| Compound | Symmetry | System | Theory | Remark | Result | measured |
|---|---|---|---|---|---|---|
| Cu2GaInSe4 | I-42m | Cd at the Ga position, 1 in 4 | hybrid DFT (HSE06) | - | computed widest gap near the Fermi level 0.821 eV; computed gap between filled and empty levels 0.000 eV | - |
| CdMgS6Zn4 | R3m | Al at the Cd position, 1 in 4 | hybrid DFT (HSE06) | - | computed widest gap near the Fermi level 2.963 eV; computed gap between filled and empty levels 0.000 eV | - |
| Fr2H2Pt | I4/mmm | Co at the Pt position, 1 in 5 | hybrid DFT (HSE06) | doubtful | computed widest gap near the Fermi level 0.911 eV | - |
| Ga4In4S3Se5 | P3m1 | neutral missing S atom (site 3 of 3), 48-atom cell | HISS | - | computed widest gap near the Fermi level 1.569 eV; computed gap between filled and empty levels 1.569 eV | - |
| monoclinic CoGeO3 | - | neutral Ge on the Co site (site 2 of 2), 40-atom cell | hybrid DFT (HSE06) | - | computed widest gap near the Fermi level 2.678 eV; computed gap between filled and empty levels 2.678 eV; net spin moment of the cell 21 μB; largest spin moment on one atom 2.705 μB | - |
| Sr2MnZnO2S2 | Cm | neutral Zn vacancy, 32-atom cell | PBE0-1/3 | doubtful | computed widest gap near the Fermi level 1.649 eV | - |
| AuO8RbS2 | P-1 | neutral interstitial Au, 36-atom cell | hybrid DFT (HSE06) | - | computed widest gap near the Fermi level 2.120 eV; computed gap between filled and empty levels 2.103 eV; net spin moment of the cell 1 μB; largest spin moment on one atom 0.543 μB | - |
| BiKP2S6 | P21 | neutral missing Bi atom, 40-atom cell | hybrid DFT (HSE06) | - | computed widest gap near the Fermi level 1.825 eV; computed gap between filled and empty levels 1.111 eV; net spin moment of the cell 1 μB; largest spin moment on one atom 0.277 μB | undoped BiKP2S6 (P21): band gap 2.3 eV (powder, 295 K, UV-vis diffuse reflectance) |
| 2H-S2W | - | Zn at the W position, 1 in 8 | DD-RSH-CAM | doubtful | computed widest gap near the Fermi level 0.424 eV; computed gap between filled and empty levels 0.424 eV; net spin moment of the cell 2 μB | S2W (P63/mmc): band gap 1.3 eV (single crystal, p-type) |
| CdSSe5Zn5 | Cm | neutral missing Zn atom (site 5 of 5), 36-atom cell | DFT (r2SCAN) | doubtful: the moment doesn't fit the electron count, so bands are partly filled on this k-mesh | computed widest gap near the Fermi level 1.743 eV; computed gap between filled and empty levels 0.000 eV | - |
| YMoN3 | C2/c | - | MS-PBEl | - | computed widest gap near the Fermi level 2.274 eV; computed gap between filled and empty levels 2.274 eV | - |
| 4H-CSi | - | Ti at the Si position (site 1 of 2), 6.25% Ti | DFT (r2SCAN) | - | computed widest gap near the Fermi level 2.571 eV; computed gap between filled and empty levels 2.571 eV | undoped CSi (4H, P63mc): band gap 3.2 eV (scanning tunnelling spectroscopy) |
| M'-O4TaY | - | Au at the Ta position, 1 in 4 | GW (G₀W₀@r²SCAN) | - | computed widest gap near the Fermi level 3.761 eV; computed gap between filled and empty levels 3.761 eV | O4TaY (P2/c): optical gap 5.1 eV (at an unstated temperature, from absorption and luminescence, on a powder) |
| CdZn3S3Se | P3m1 | neutral S vacancy (next to 3 Cd and 1 Zn), 32-atom cell | N12-SX | - | computed widest gap near the Fermi level 2.438 eV; computed gap between filled and empty levels 2.438 eV | - |
| SnGe8Si3 | P1 | - | hybrid DFT (HSE06) | - | computed widest gap near the Fermi level 0.704 eV; computed gap between filled and empty levels 0.704 eV | - |
| AgBr6Ca2Na | R3 | Lu at the Ca position (site 1 of 2), 1 in 6 | PBEsol+D3(BJ) | doubtful: the moment doesn't fit the electron count, so bands are partly filled on this k-mesh | computed widest gap near the Fermi level 2.526 eV; computed gap between filled and empty levels 0.000 eV | - |